Calculated properties

C₁₀H₁₂FeN₆O₂PdS₄ [P-1] was studied in hybrid DFT (HSE06), where its calculated band-gap energy equals 1.39 eV. NiGeS [Pca2₁] was studied in hybrid DFT (HSE06), where its calculated band-gap energy equals 0.39 eV. Within DFT (r2SCAN), the hafnium silver nitride Hf₃AgN [Cmcm] is found to have a calculated band-gap energy of 0.00 eV. the strontium niobium fluoride SrNb₂F₁₁ [Ibam] was studied in hybrid DFT (HSE06), where its calculated band-gap energy equals 0.00 eV. the bismuth niobium oxide BiNbO₄ [Pnna] was studied in GW (G0W0@r2SCAN), where its calculated band-gap energy equals 4.51 eV. Experimentally, it has an optical gap of 3.08 eV (at an unstated temperature, by diffuse reflectance, on a polycrystal). Within DFT (r2SCAN), the sodium silver neptunium sulfide Na₂Ag₂NpS₄ [C2/m] is found to have a calculated band-gap energy of 1.07 eV. KSeF5 [Pnma] was studied in hybrid DFT (HSE06), where its calculated band-gap energy equals 6.26 eV. Within hybrid DFT (HSE06), CuTa2(P2O7)3 [P21/c] is found to have a calculated band-gap energy of 4.24 eV. Within hybrid DFT (HSE06), BaNiC₂O₆ [R-3m] is found to have a calculated band-gap energy of 4.89 eV. Sr₂RhSn₂ intermetallic [C2/m] was studied in DFT (r2SCAN), where its calculated band-gap energy equals 0.00 eV. Within hybrid DFT (HSE06), the cesium gadolinium thulium sulfide Cs₂GdTmS₄ [P-3m1] (remark: 4f levels left out) is found to have a calculated band-gap energy of 3.07 eV. Within DFT (r2SCAN), Mg₃RhGa₃ intermetallic [C2/m] is found to have a calculated band-gap energy of 0.00 eV.